Calculated properties

| Compound | Symmetry | Case | Functional | Remark | Result | expt. |
|---|---|---|---|---|---|---|
| ScCs2Cl5 | P4/mmm, #123 | Hf substitutional on Sc (HfSc), 1 of 4 replaced | HSE | doubtful: it includes the strain energy of another functional's geometry | substitution energy 2.5 eV | - |
| Cd2GeAs4 | Pnma, #62 | Ta substitutional on Cd (TaCd), 1 of 8 replaced | HSE | doubtful: it includes the strain energy of another functional's geometry | substitution energy 1.9 eV | - |
| TiCu6Al6 | C2/m | neutral C interstitial, 26-atom cell | r²SCAN | - | largest displacement magnitude among host-lattice atoms 0.429 Å | - |
| In2IrO6 | Pnnm, #58 | - | GGA-PBEsol | - | V/N 13 Å^3/atom | - |
| pseudobrookite-type Ti2FeO5 | - | neutral O vacancy (VO) (next to 2 Fe and 2 Ti), 48-atom supercell | r²SCAN | - | average outward displacement of the defect's nearest neighbors 0.006 Å; largest displacement magnitude among host-lattice atoms 0.176 Å | - |
| ordered In0.8Al0.2Sb | I-4m2, #119 | - | r²SCAN | - | cell length a 4.589 Å; lattice constant c 32.26 Å | - |
| ScOCl | - | Te substitutional on Cl (TeCl) in a sheet, 1 of 8 replaced | HSE | - | calculated largest energy gap near the Fermi level 2.014 eV; calculated electronic gap between occupied and empty levels 1.473 eV; net spin magnetisation per cell 1 Bohr magnetons; maximum atom-resolved spin moment 0.606 Bohr magnetons | - |
| B8 MgTe | - | - | HSE | - | calculated largest energy gap near the Fermi level 1.469 eV; calculated electronic gap between occupied and empty levels 1.469 eV | MgTe (F-43m): band gap = 3.6 eV |
| TiZr2Ba3O9 | P-3m1, #164 | Gd substitutional on Ba (GdBa) (site 2 of 2), 1 of 9 replaced | r²SCAN | doubtful | net spin magnetisation per cell 6.221 Bohr magnetons; maximum atom-resolved spin moment 6.918 Bohr magnetons | - |
| Al5Co6Nb(010) slab | Cmmm, #65 | 18.3 Å thin film | vdW-DF2 | doubtful | work function Φ 4.7 eV | - |
| Sc2MgBr6 | C2/m, #12 | - | rVV10 | - | bulk modulus B 25 GPa | - |
| Co4Y2Si3P | P4mm, #99 | neutral Si vacancy (VSi) (site 3 of 3), 40-atom supercell | GGA-PBEsol | - | mean density of states in a window of roughly ±0.4 eV centred on EF 0.684 states/eV per atom; net spin magnetisation per cell 2.441 Bohr magnetons; maximum atom-resolved spin moment 0.308 Bohr magnetons | - |
| Ni4Pt3Co2Fe3 | Pm, #6 | neutral Pt vacancy (VPt) (next to 3 Co, 4 Fe, 1 Ni and 4 Pt), 24-atom supercell | GGA-PBEsol | - | mean density of states in a window of roughly ±0.4 eV centred on EF 0.908 states/eV per atom; spin polarization P close to the Fermi level -48.70 %; net spin magnetisation per cell 31.02 Bohr magnetons; maximum atom-resolved spin moment 2.977 Bohr magnetons | - |
| Ni4Co(110) slab | I4/m, #87 | 11.6 Å thin film | r2SCAN+rVV10 | - | mean density of states in a window of roughly ±0.2 eV centred on EF 1.044 states/eV per atom; spin polarization P close to the Fermi level -70.79 %; maximum atom-resolved spin moment 2.053 Bohr magnetons | - |
| TiCu2Rb2S4 | P4_2/mcm, #132 | Zn substitutional on Cu (ZnCu), 1 of 8 replaced | r2SCAN+rVV10 | - | net spin magnetisation per cell 1 Bohr magnetons; maximum atom-resolved spin moment 0.356 Bohr magnetons | - |
| AgAuZr2(110) slab | P4/mmm, #123 | 4.3 Å thin film | HSEsol+SOC | - | calculated band gap 0.0 eV | - |
| Mo2ReS5Te | Cm | - | r2SCAN+D3(BJ) | - | E_f -0.7 eV/atom | - |
| Mg3Ru2PtSn3 | P-62m | - | SevenNet-0 (machine-learned potential) | - | E_f -0.4 eV/atom | - |
| SrCo2GeN | Cmcm | (100) surface, 7.8 Å film | GGA-PBEsol | - | calculated band gap 0.0 eV | - |
| InCuAuHf(110) slab | F-43m, #216 | 6.9 Å thin film | mTASK | - | mean density of states in a window of roughly ±0.2 eV centred on EF 0.594 states/eV per atom | - |
| Cu9Ag(101) slab | P4/m, #83 | 12.2 Å thin film | PBEsol+D3 | doubtful | mean density of states in a window of roughly ±0.2 eV centred on EF 0.289 states/eV per atom | - |
| Al7Ag | R-3m, #166 | - | MACE-MPA-0 (machine-learned potential) | - | bulk modulus B 85 GPa | - |
| V11Cr | Cmmm | (010) surface, 12.5 Å film | GGA-PBEsol | - | mean density of states in a window of roughly ±0.2 eV centred on EF 1.567 states/eV per atom | - |
| ordered Ga0.875Al0.125Te0.375Se0.625 | P3m1, #156 | - | rVV10 | - | Voigt–Reuss–Hill shear modulus 15.86 GPa; Young's modulus (Voigt–Reuss–Hill average) 40.27 GPa; C11 75.76 GPa; C12 20.55 GPa; C13 13.04 GPa | - |
| AuO | I4_1/a, #88 | F substitutional on O (FO), 1 of 16 replaced | SevenNet-0+D3(BJ) (machine-learned potential) | - | substitution energy -0.7 eV | - |
| CoLaC2 | Cc, #9 | - | HSE | doubtful: it includes the strain energy of another functional's geometry | E_f -0.2 eV/atom | - |
| Ag8Pt | I4/mmm, #139 | - | PET-OMAD-S (machine-learned potential) | - | C44 57.27 GPa; ν_VRH 0.349; vL (polycrystal) 3.922 km s⁻¹; transverse sound velocity vt of the polycrystalline aggregate 1.887 km s⁻¹; Debye temperature derived from elastic moduli 248.8 K | - |
| chalcopyrite CuBSe2 | - | Ga substitutional on Cu (GaCu), 1 of 8 replaced | r²SCAN | - | net spin magnetisation per cell 0.074 Bohr magnetons; maximum atom-resolved spin moment 0.019 Bohr magnetons | - |
| CuRbO2(100) slab | Cmcm, #63 | 12.1 Å thin film | HISS | - | valence band maximum below the vacuum level 5.5 eV | - |
| Hf6GeAs2 | P31m, #157 | neutral Ge antisite on the As site (GeAs), 27-atom cell, μi = μi(pure element) | r²SCAN | - | defect formation energy 0.4 eV | - |
| Zn2Cu3Ta | P4/mmm, #123 | - | HISS | - | mean density of states in a window of roughly ±0.4 eV centred on EF 0.301 states/eV per atom | - |
| TiHf2SiO8 | I-4m2, #119 | Sb substitutional on Ti (SbTi), 1 of 4 replaced | HSE | - | calculated largest energy gap near the Fermi level 3.123 eV; calculated electronic gap between occupied and empty levels 1.579 eV; net spin magnetisation per cell 1 Bohr magnetons; maximum atom-resolved spin moment 0.335 Bohr magnetons | - |